Task: estimate the r2SCAN+rVV10 result for La$_{2}$NiGa in P2$_{1}$/m, No. 11.
Answer: shear modulus μ 18 GPa and E 49 GPa

Q: What does DFT-r2SCAN give for α-ThSi2-type LaGe$_{2}$?
A: The shear modulus μ is 17 GPa and the E is 47 GPa.

Task: estimate the DFT-r2SCAN result for ordered TiGe$_{0.25}$Si$_{1.75}$ in I2$_{1}$2$_{1}$2$_{1}$, No. 24.
Answer: shear modulus μ 119 GPa and E 281 GPa

Q: What does r2SCAN+rVV10 give for CuMg2V2O8 in P21/c?
A: The shear modulus μ is 63 GPa and the E is 160 GPa.

Q: What does DFT-r2SCAN give for La$_{4}$SiO$_{2}$ in Cmcm, No. 63?
A: The shear modulus μ is 42 GPa and the E is 107 GPa.

Q: What does DFT-r2SCAN give for PbAl$_{2}$Sb$_{2}$O$_{7}$ in R32, No. 155?
A: The shear modulus μ is 25 GPa and the E is 66 GPa.

Task: estimate the DFT-r2SCAN result for AgScSe$_{2}$ in P2$_{1}$2$_{1}$2$_{1}$, No. 19.
Answer: shear modulus μ 25 GPa and E 66 GPa

Task: estimate the DFT-r2SCAN result for Fe13Pt3 in Pm-3m.
Answer: shear modulus μ 75 GPa and E 200 GPa

Task: estimate the DFT-r2SCAN result for Fe3NiSi in P213.
Answer: shear modulus μ 84 GPa and E 219 GPa

In the lab, CuInSe2 (I-42d) shows a shear modulus of 21.81 GPa (polycrystal, 295 K, from pulse-echo speeds of sound) and a Young's modulus of 68.8 GPa (chalcopyrite, ultrasound).
Q: What does DFT-r2SCAN give for chalcopyrite CuInSe$_{2}$?
A: The shear modulus μ is 23 GPa and the E is 62 GPa.

Q: What does DFT-r2SCAN give for AgMg$_{2}$GaTe$_{4}$ in I$\bar{4}$2m, No. 121?
A: The shear modulus μ is 15 GPa and the E is 40 GPa.

Task: estimate the DFT-r2SCAN result for MoP$_{2}$ in Cmc2$_{1}$, No. 36.
Answer: shear modulus μ 135 GPa and E 325 GPa